Computed values

compound	symmetry	system	theory	remark	ω_max(Γ) [cm⁻¹]	expt.
wurtzite GaAs	P6₃mc, hexagonal	-	GFN1-xTB (tight binding)	without LO-TO splitting	216	GaAs (P63mc): highest zone-centre phonon 267 cm⁻¹ (nanostructure, Raman scattering at room temperature)
SiC2	P-3m1	+0.5% biaxial strain in the (0001) plane	Tersoff (force field)	without LO-TO splitting	2454	-
Cs₂HfMgBr₆	P3̄m1, trigonal	-	RPBE	without LO-TO splitting	273	-
1T-HfSe₂	P3̄m1, trigonal	-	PBE+D3(BJ)	without LO-TO splitting	219	-
Li₂HfO₃	C2/m, monoclinic	-	LDA	without LO-TO splitting	668	-
RbAgS	I4/mmm, tetragonal	-	SevenNet-0+D3(BJ) (machine-learned potential)	without LO-TO splitting	334	-
LiRuN	P6₃mc, hexagonal	+2.4% biaxial strain in the (0001) plane	SevenNet-0 (machine-learned potential)	without LO-TO splitting	405	-
Fe₃Si	Fm3̄m, cubic	on the lattice of Fe3Al	SevenNet-0 (machine-learned potential)	without LO-TO splitting	298	-
Sr₂CaGa₃Sn₃H₃	R3, rhombohedral	-	PBEsol	without LO-TO splitting	1217	-
Ti5VC4	P-3m1	-	PET-OMat-S (machine-learned potential)	without LO-TO splitting	666	-
CaZnSSe	P3m1, trigonal	-	LDA	without LO-TO splitting	356	-
MgHfOs₂C₄	P4mm, tetragonal	-	PET-OMat-S (machine-learned potential)	without LO-TO splitting	1201	-
MgAgZn₂	Fm3̄m, cubic	at 12 GPa	PET-MAD-S 1.6 (machine-learned potential)	without LO-TO splitting	306	-
Ag₂Sb₈O₂₁	C2/m, monoclinic	-	SevenNet-l3i5 (machine-learned potential)	without LO-TO splitting	883	-
fluorite-type TiH₂	-	-2.25% biaxial strain in the (110) plane, other dimensions held	PET-OMat-S (machine-learned potential)	without LO-TO splitting	1340	-
WSi2	P6422	on the lattice of CrSi2	PBE	without LO-TO splitting	502	WSi2 (I4/mmm): highest zone-centre phonon 450 cm⁻¹ (film, Raman scattering)